PET-MAD-S 1.6 (machine-learned potential) run on KSbSe2 [P2/c] (remark: without LO-TO splitting) finished: highest phonon wavenumber at q = 0 (without LO–TO splitting) = 219 cm-1
DFT (PBEsol) run on Fe4Co [C2/m] finished: separation of the closest pair of atoms = 2.412 Å
rev-vdW-DF2 run on TiCoSi [Pnma], (001) surface, 3.4 Å film finished: electronic density of states near the Fermi level (within about 0.2 eV) = 1.171 states/eV per atom
DFT (PBEsol) run on wurtzite InSb, (11-20) face, 9.4 Å thick layer finished: CBM depth below vacuum = 3.6 eV; vs lab value: InSb (phase not stated): electron affinity = 4.59 eV (77 K)
DFT-LDA run on α-GeSe, sheet, 1L finished: ionization potential = 4.8 eV; vs lab value: GeSe (orthorhombic layered, Pnma): ionisation energy = 5.48 eV (XPS)
SCAN run on Al6As5P [P31m], (10-10) surface, 6.0 Å film (remark: doubtful: it includes the strain energy of another functional's geometry) finished: surface formation energy = 0.9 J/m2
DFT (PBE) run on rock-salt ScP [Fm-3m], (001) surface, 8.0 Å film finished: avg. NN distance rNN = 2.613 Å, film thickness measured between the outermost atomic centers = 5.443 Å, separation of the closest pair of atoms = 2.566 Å
DFT (PBEsol) run on GdNiSi [P4/nmm], (100) face, 10.1 Å thick layer finished: electronic density of states near the Fermi level (within about 0.2 eV) = 0.928 states/eV per atom, spin polarization near the Fermi level = 3.35 %, largest local magnetic moment (spin contribution) = 6.874 μ_B
DFT (PBEsol) run on MgZn2Te3 [Imm2], (100) face, 6.5 Å thick layer finished: surface formation energy = 0.4 J/m2
PBE0 run on HfZrTi2O8 [I-4] (remark: doubtful: it includes the strain energy of another functional's geometry) finished: enthalpy of mixing ΔH_mix from the I-42m end members HfZr3O8 and HfTi3O8 = -59.63 meV atom⁻¹
SevenNet-l3i5 (machine-learned potential) run on TaWMoAs3 [Pm] finished: mean atomic volume = 17 Å³ per atom
RPBE run on R8 Ge, (10-10) face, d_slab = 3.6 Å, hydrogen termination finished: calculated Eg^dir = 2.496 eV
optB88-vdW run on Bi2Sb2S3Te3 [C2/m], sheet, 2 monolayers finished: CBM depth below vacuum = 5.0 eV
PET-OMat-S+D3(BJ) (machine-learned potential) run on HfSSe [Cm], sheet, 1 layer finished: cleavage energy Ecl = 0.4 J/m2
SevenNet-l3i5 (machine-learned potential) run on Al2CO [R3m], (11-20) face, 8.1 Å thick layer finished: surface formation energy = 1.3 J/m2
HSE06@PBE run on alpha-cristobalite SiO2 [P43212], (100) surface, 10.2 Å film finished: ionization potential = 8.5 eV; vs lab value: SiO2 (amorphous): ionisation energy = 9.4 eV
MACE-MPA-0 (machine-learned potential) run on KLuF4 [R-3m], (11-20) surface, 5.8 Å film finished: surface formation energy = 0.3 J/m2
DFT (PBEsol) run on Ga4Al2P3As3 [P3m1], Ge_P (site 3 of 3), substitution level 1/9 (remark: doubtful) finished: cell spin magnetic moment = 0.194 μ_B, largest local magnetic moment (spin contribution) = 0.023 μ_B
DFT (PBE) run on tetragonal zircon BiVO4, (110) face, 5.2 Å thick layer finished: avg. NN distance rNN = 1.809 Å, film thickness measured between the outermost atomic centers = 4.540 Å, separation of the closest pair of atoms = 1.657 Å
DFT (PBEsol) run on In4GaP5 [Imm2] finished: mean atomic volume = 24 Å³ per atom
PBEsol+D3(BJ) run on AlIn2GaO6 [R3] finished: calculated band-gap energy = 1.9 eV
DFT (PBE) run on Ti2GeSi3 [P2/c], (001) face, 8.6 Å thick layer finished: work function = 3.8 eV
DFT (PBE) run on ScInN2 [R-3m] finished: electron effective mass m* = 0.71 m0
DFT-LDA run on Sb4As3Br3 [C2/m] finished: electronic density of states near the Fermi level (within about 0.2 eV) = 0.150 states/eV per atom